orthorhombic HfTi$_3$O$_8$ (Cmmm), +0.75% [010] uniaxial strain
functional: DFT-PBE
volume: 11 Å³ per atom

orthorhombic Te$_2$O$_3$Se$_3$ (Cmm2), under 4 GPa
functional: SevenNet-l3i5 (machine-learned potential)
volume: 21 Å³ per atom

2H-carborundum, -1% [0001] uniaxial strain
functional: WC
volume: 10 Å³ per atom
observed: unstrained SiC (P63mc): volume = 10.34 Å³/atom (diffraction)

orthorhombic Fe$_3$CoPdCu (Amm2)
functional: PET-OMat-S (machine-learned potential)
volume: 12 Å³ per atom

tetragonal LiMg$_6$AlO$_8$ (P4/mmm)
functional: PET-OMat-S+D3(BJ) (machine-learned potential)
volume: 9 Å³ per atom

monoclinic LiCrS$_2$ (C2/m), -1.6% equibiaxial strain in (001)
functional: MACE-MPA-0 (machine-learned potential)
volume: 16 Å³ per atom
observed: unstrained LiCrS2 (P-3m1): volume = 15.57 Å³/atom (diffraction)

tetragonal LaScSn (I4/mmm)
functional: PET-OMAD-S (machine-learned potential)
volume: 28 Å³ per atom

rhombohedral LaAgO$_2$ (R-3m), -1% [0001] uniaxial strain
functional: DFT-PBEsol
volume: 19 Å³ per atom

tetragonal copper monoselenide (P4/nmm), -0.8% [110] uniaxial strain
functional: r2SCAN+rVV10
volume: 19 Å³ per atom
observed: unstrained CuSe (P63/mmc): volume = 19.31 Å³/atom (diffraction)

fluorite-type CoSi2 (Fm-3m), +0.5% uniaxial strain along [111]
functional: GFN1-xTB (tight binding)
volume: 14 Å³ per atom
observed: unstrained CoSi2 (Fm-3m): volume = 12.87 Å³/atom (diffraction)

trigonal Ti$_3$Nb$_3$Al$_2$C$_4$ (P-3m1)
functional: SevenNet-l3i5 (machine-learned potential)
volume: 13 Å³ per atom

orthorhombic GaAlSb$_2$ (Pmc2$_1$)
functional: DFT-r2SCAN
volume: 29 Å³ per atom

monoclinic NbTi$_2$Ni$_2$Si$_3$ (Pm)
functional: vdW-DF
volume: 15 Å³ per atom

MgZnO2 (P3m1), -0.5% uniaxial strain along [1-100]
functional: rigid-ion Morse (force field)
volume: 12 Å³ per atom

trigonal PbZnSSe (P3m1)
functional: LAK
volume: 29 Å³ per atom

trigonal TaMoS$_2$Te$_2$ (P3m1)
functional: PBE+D3(BJ)
volume: 21 Å³ per atom